Calculated properties

LDA predicts that LuTaN2 (P63/mmc) (remark: doubtful: it includes the strain energy of another functional's geometry) has a ΔEf of -1.9 eV/atom.

HSE06 gives tetragonal Sr₂Mn₃As₂O₂ (I4̄m2) (lattice parameters set to Ba₂Mn₃As₂O₂ values) a largest atomic spin magnetic moment of 4.442 μ_B. Experiment gives unstrained Sr2Mn3As2O2 (I4/mmm) an ordered moment of 3.5 μB (for Mn, 4 K, neutron powder diffraction).